Within vdW-DF3-opt2, In2BiSbS2 [Cm, no. 8] (-3% uniaxial strain along [010]) is found to have a calculated direct gap E_g,dir of 0.673 eV.
Experimentally, unstrained CuSbS2 (orthorhombic chalcostibite, Pnma) has a smallest direct gap of 1.41 eV (powder, UV-VIS-NIR diffuse reflectance). Within HSE, chalcostibite copper antimony disulfide (+1.2% uniaxial strain along [100]) is found to have a calculated direct gap E_g,dir of 1.701 eV, a strain energy of 0.842 meV/atom and a uniaxial normal stress (compression negative) of 1.061 GPa.
Within HSE, In2Al2AsSb3 [R3m] is found to have a calculated direct gap E_g,dir of 0.422 eV.
LaScTa2O8 [C2, no. 5] (on the lattice of LaLuTa2O8) was studied in LAK, where its calculated direct gap E_g,dir equals 4.421 eV.
Rb2CsKAg4S4 [C2/m] (+1% biaxial strain in the (100) plane) was studied in HSE, where its calculated direct gap E_g,dir equals 1.348 eV, its strain energy equals 1.699 meV/atom and its avg. in-plane stress (+ = tension) equals 0.966 GPa.
Within HISS+SOC, GaAlB2As4 [Amm2, no. 38] is found to have a calculated direct gap E_g,dir of 1.524 eV and a m_h* (harmonic average over directions) of 0.213 m_e.
Within HSE, GaNbO4 (gallium niobate) [C2/m, no. 12] (-1.5% biaxial strain in the (001) plane) is found to have a calculated direct gap E_g,dir of 5.507 eV.
Within HSE, perovskite bismuth indate [Pna21, no. 33] (-1.2% biaxial strain in the (001) plane) is found to have a calculated direct gap E_g,dir of 4.330 eV.
Within HSE, In4AlSb5 [I-4m2, no. 119] is found to have a calculated direct gap E_g,dir of 0.635 eV.
KMgSb [P4/nmm, no. 129] was studied in HSE, where its calculated direct gap E_g,dir equals 1.882 eV.
Within B1WC, InAlO3 [R-3, no. 148] is found to have a calculated direct gap E_g,dir of 4.282 eV.
Zn7S5Te2 [R3m, no. 160] was studied in HSE, where its calculated direct gap E_g,dir equals 1.146 eV and its m_h* (harmonic average over directions) equals 0.315 m_e.
Sr2CdO3 [Immm, no. 71] was studied in evGW0@PBEsol, where its calculated direct gap E_g,dir equals 3.481 eV.
MgHgZnCdTe4 [Cm, no. 8] was studied in HSE, where its calculated direct gap E_g,dir equals 1.367 eV.
Al2BP2As [P3m1] was studied in r²SCAN, where its calculated direct gap E_g,dir equals 1.524 eV.
In experiments on SiO2 (P42/mnm) at ambient pressure, the optical gap is 8.75 eV (single crystal, 290 K, optical absorption threshold). pyrite-type silica [Pa-3, no. 205] (at 1.5 GPa) was studied in vdW-DF3-opt1, where its calculated direct gap E_g,dir equals 4.393 eV.
Al2TeSe4 [I4/m] (-2% uniaxial strain along [110]) was studied in HSE, where its calculated direct gap E_g,dir equals 2.624 eV.
Cs2SnF6 (cesium hexafluorostannate) [P-3m1, no. 164] was studied in revPBE0+SOC, where its calculated direct gap E_g,dir equals 8.714 eV.
Within HSE, CsCaH2F [P4/mmm, no. 123] is found to have a calculated direct gap E_g,dir of 4.208 eV and a m_h* (harmonic average over directions) of 0.740 m_e.
Cs2AlCl5 [I4mm, no. 107] was studied in HSE, where its calculated direct gap E_g,dir equals 5.639 eV.
LiBeAs [P63mc, no. 186] was studied in HSE, where its calculated direct gap E_g,dir equals 2.492 eV.
Within HSE06+D3, PbCdBr2I2 [C2/m, no. 12] is found to have a calculated direct gap E_g,dir of 3.744 eV.
PbHg4SeTe4 [R3m, no. 160] was studied in M06-SX, where its calculated direct gap E_g,dir equals 0.484 eV.
Within HSE, Ge3O4 [P21/c, no. 14] (+1.5% uniaxial strain along [001], other dimensions held) is found to have a calculated direct gap E_g,dir of 3.426 eV.
In the lab, unstrained BeO (wurtzite, P63mc) shows a band gap of 10.59 eV. Within HSE, beta-beryllium oxide (+2.4% biaxial strain in the (100) plane, other dimensions held) is found to have a calculated direct gap E_g,dir of 8.604 eV.
Within HSE, Cs2CuAuBr6 [I4/mmm] is found to have a calculated direct gap E_g,dir of 1.454 eV.
Within PBE0-1/3, GaGeTe (gallium germanium telluride) [C2/m, no. 12] (+0.75% uniaxial strain along [100]) is found to have a calculated direct gap E_g,dir of 1.722 eV.
Within HISS, In3Ga4NAs6 [Cm, no. 8] is found to have a calculated direct gap E_g,dir of 0.590 eV and a m_h* (harmonic average over directions) of 0.130 m_e.
Zn4AsPN6 [Cm, no. 8] (+2% biaxial strain in the (010) plane) was studied in r²SCAN, where its calculated direct gap E_g,dir equals 2.563 eV.
Within HSE, Cs4Mg2SnSi [Amm2, no. 38] is found to have a calculated direct gap E_g,dir of 0.654 eV.
Within rSCAN, RbKCa2Sb2 [P4mm, no. 99] is found to have a calculated direct gap E_g,dir of 1.995 eV.
Within HSEsol+SOC, Cu2ZnSnSe3Te [Cm, no. 8] (+1.2% biaxial strain in the (001) plane) (remark: doubtful) is found to have a calculated direct gap E_g,dir of 0.287 eV.